* tellurium dioxide (Fdd2, orthorhombic), under uniaxial strain of +1% in the [010] direction: PET-MAD-S 1.6 (machine-learned potential) volume 15.9 Å³ per atom [expt.: unstrained TeO2 (P41212): volume = 14.66 Å³/atom (diffraction)]